DFT results

GLLB-SC gives Ba2BiTaO6 (space group Pmm2) a calculated smallest direct gap of 3.823 eV. Experiment gives Ba2BiTaO6 (R-3) a band gap of 3.2 eV (film, 40 nm, optical absorption).

rev-vdW-DF2 gives GeSi3O8 (space group Cmmm) a calculated smallest direct gap of 3.494 eV.

PBE predicts that NiHfSi (space group F-43m) (+1.5% [001] uniaxial strain) has a calculated smallest direct gap of 1.101 eV.

HSE06@PBE predicts that In2GaP3 (space group Imm2) has a calculated smallest direct gap of 1.544 eV.

HSEsol gives In3AlAs4 (space group P-43m) a calculated smallest direct gap of 0.694 eV.

HSE06@PBE gives HfO2 (space group Pca2_1) (-1.6% [010] uniaxial strain) a calculated smallest direct gap of 6.532 eV. Measurements on unstrained HfO2 (phase not stated) find a smallest direct gap of 5.9 eV.

PBE0@PBE gives Pb3SeO6 (space group P21/m) (on the lattice of Pb3SO6) a calculated smallest direct gap of 4.200 eV.

B3PW91 predicts that HfSSe (space group P3m1) (biaxially strained by -1% in the (0001) plane) has a calculated smallest direct gap of 2.774 eV.

PBE0@PBE gives SnSi2O6 (space group C2) (-1.6% biaxial strain in the (001) plane) a calculated smallest direct gap of 6.222 eV.

HSE06@PBE gives a freestanding sheet of GaIn2Sb3Te9 (remark: doubtful: the step to a band edge, which was taken from another method's bands, may not hold here) a calculated smallest direct gap of 0.659 eV.

LDA predicts that 15R-SiC (biaxially strained by -1.2% in the (0001) plane) has a calculated smallest direct gap of 3.264 eV. In experiments on unstrained SiC (3C, F-43m), the smallest direct gap is 5.8 eV (X5v-X1c critical point transition, assigned with band calculation, reflectivity).

GW (G0W0 from PBE) predicts that wurtzite GaP (+4.5% (11-20) biaxial strain, out-of-plane dimension fixed) has a calculated smallest direct gap of 1.616 eV. Experimentally, GaP (P63mc) has a band gap of 2.19 eV (nanostructure, film, 10 K, photoluminescence excitation).

PBEsol predicts that a freestanding sheet of Sb4S3SeTe2 (uniaxial strain ε_yy = -1.2%, y in-plane and ⊥ shortest lattice vector) has a calculated smallest direct gap of 0.911 eV.

PBE gives Al2AsSb (space group P-4m2) a calculated smallest direct gap of 0.675 eV.

HSE06@PBE predicts that InB2P3 (space group R3) (biaxially strained by +2% in the (11-20) plane) has a calculated smallest direct gap of 1.079 eV.

HSE03 predicts that a sheet of InGaTe2 has a calculated smallest direct gap of 1.994 eV.

HSE06@PBE gives B4SbAs3 (space group P-43m) a calculated smallest direct gap of 1.777 eV.

HSE06@PBE gives Al2InYO6 (space group R32) (constrained to the LaYAl2O6 lattice) a calculated smallest direct gap of 3.518 eV.

HSE06@PBE predicts that Cs2BaPbCl6 (space group P4/mmm) (at 2 GPa) has a calculated smallest direct gap of 3.323 eV.

GW (G0W0 from LDA) gives ZrHfO4 (space group P-4m2) (biaxially strained by -1.5% in the (001) plane) a calculated smallest direct gap of 6.280 eV.

HSE06 predicts that ZrCe3O8 (space group P4/mmm) (initial space group P-4m2) has a calculated smallest direct gap of 3.669 eV.

HSE06@PBE predicts that berndtite (SnS2) (space group P-3m1) (biaxially strained by -1.6% in the (0001) plane) has a calculated smallest direct gap of 2.705 eV. When unstrained SnS2 (P-3m1) is measured, the smallest direct gap is 2.88 eV (optical measurement).

r2SCAN0 predicts that ScInO3 (space group P6_3/mmc) has a calculated smallest direct gap of 5.098 eV.

PBE gives InBr (space group Cmcm) (external pressure of 3 GPa) a calculated smallest direct gap of 0.909 eV. When InBr (Cmcm) at ambient pressure is measured, the smallest direct gap is 2.33 eV (2 K, polarised reflection).